Calculated properties

[PET-OMat-S (machine-learned potential)] hexagonal yttria (P-3m1): volume = 13.7 Å³/atom; vs experiment: Y2O3 (Ia-3): volume = 14.89 Å³/atom (diffraction)